- FeSe (P6₃/mmc, no. 194), +1.5% uniaxial strain along [1-100]: LDA calculated band gap 0.00 eV
- MnFe2Si (Fm-3m): PBEsol density of states within about 0.2 eV of the Fermi level 1.003 states/eV per atom, mean Fermi velocity 1.307 10⁵ m/s, spin polarisation near the Fermi level 98.06 %, largest spin moment on one atom 2.430 μB, Drude plasma energy (mean over directions) 2.659 eV, resistivity times mean free path, ρλ (mean over directions) 12.15 10⁻¹⁶ Ω m²
- Al₂B₃N₄Sb (Cm, no. 8): PBEsol mean distance from the Sb site to its 2 nearest neighbours 2.519 Å
- C₄HfTa₂W (R3m, no. 160), -3% biaxial strain in the (0001) plane, other dimensions held: PBEsol density of states within about 0.4 eV of the Fermi level 0.288 states/eV per atom, energy relative to the unstrained cell 53.43 meV/atom, mean in-plane stress, positive in tension -27.21 GPa
- Ga₂InSb₃ (P3m1, no. 156): r2SCAN volume 30.8 Å³ per atom
- HfN₈Si₅ (Pm, no. 6): GFN1-xTB (tight binding) (remark: without LO-TO splitting) highest zone-center phonon frequency 964 cm⁻¹
- AgAuCl₃Cs (Ama2, no. 40), +3.6% biaxial strain in the (001) plane, other dimensions held: PBE mean distance to the nearest neighbour 2.675 Å, shortest distance from Au to its first shell of neighbours 2.328 Å, longest distance from Au to its first shell of neighbours 2.328 Å
- I₂N₂Pd₃Y (Cc, no. 9): r2SCAN density of states within about 0.4 eV of the Fermi level 0.358 states/eV per atom
- SiTi (Cmmm, no. 65): PBEsol volume 14.1 Å³ per atom
- HfO₈SiSn₂ (Pm, no. 6): PBE0@PBE calculated band gap 4.50 eV
- Ge2ZrTiO6 (P4mm): SevenNet-l3i5 (machine-learned potential) formation energy -2.19 eV per atom
- chalcopyrite AgInS2 (I-42d), +3% biaxial strain in the (110) plane, other dimensions held: PBEsol calculated band gap 0.20 eV [experiment: unstrained AgInS2 (chalcopyrite, I-42d): band gap 1.9 eV (direct, at unspecified low temperature, electroreflectance)]
- Hf4Zr4C3N5 (Cm): PET-MAD-S 1.6 (machine-learned potential) (remark: without LO-TO splitting) highest zone-center phonon frequency 610 cm⁻¹
- SbTaO4 (Cmmm): optB86b-vdW mean electron effective mass 0.46 electron masses
- tetragonal spinel LiNbO₄Zn, -0.5% biaxial strain in the (100) plane: SevenNet-0 (machine-learned potential) volume 11.5 Å³ per atom [experiment: unstrained LiNbO4Zn (P4322): volume 11.09 Å³/atom (diffraction)]
- AuCu₂In₂ (P3m1, no. 156), +2% biaxial strain in the (10-10) plane, other dimensions held: PBEsol mean distance to the nearest neighbour 2.626 Å, shortest distance from In to its first shell of neighbours 2.552 Å, longest distance from In to its first shell of neighbours 3.002 Å
- AlBNP (P-6m2, no. 187), +2% uniaxial strain along [11-20]: RPBE+D3 calculated band gap 0.27 eV
- BeCo (Pm-3m, no. 221): PBEsol volume 8.4 Å³ per atom [experiment: volume 8.85 Å³/atom (diffraction)]
- AgLiSe (P2₁, no. 4), +1.5% biaxial strain in the (001) plane: PBEsol volume 18.4 Å³ per atom
- N₂NbTa (P-6m2, no. 187), P-6m2 order with 62% unlike pairs: PBE formation energy -1.17 eV per atom
- 2H-AsGa: PET-OMAD-S (machine-learned potential) bulk modulus 65 GPa [experiment: AsGa (cubic, F-43m): bulk modulus 75 GPa]
- MgO₄Zn₃ (Pmm2, no. 25), -1% biaxial strain in the (001) plane: PBEsol (remark: doubtful) static dielectric constant 8.7
- Ruddlesden-Popper Ba₂O₄Zr (I4/mmm, no. 139), -1.5% uniaxial strain along [110]: PBE lattice constant a 4.203 Å, lattice constant c 13.62 Å, density 5.934 g/cm³, mean distance to the nearest neighbour 2.273 Å, shortest distance from Zr to its first shell of neighbours 2.101 Å, longest distance from Zr to its first shell of neighbours 2.135 Å [experiment: unstrained Ba2O4Zr (I4/mmm): a = 4.205, c = 13.587 Å (diffraction)]
- FeNi₂Pt (Pmma, no. 51): RPBE net magnetic moment 1.20 μB per atom